First-principles data

PET-OMAD-S (machine-learned potential) gives ZnIn2SnO6 (P-6m2) (at 5 GPa) a volume of 12 Å³ per atom.

GGA-PBE gives InGaO3 (Cm) (biaxial ε∥ = +3%, (100) plane) a volume of 13 Å³ per atom. In experiments on unstrained InGaO3 (P63/mmc), the volume is 11.42 Å³/atom (diffraction).

PET-OMat-S (machine-learned potential) gives YMnAl (P4/nmm) a volume of 20 Å³ per atom.

GGA-PBEsol predicts that GeSi7 (R3m) (-1.6% biaxial strain in the (0001) plane) has a volume of 20 Å³ per atom.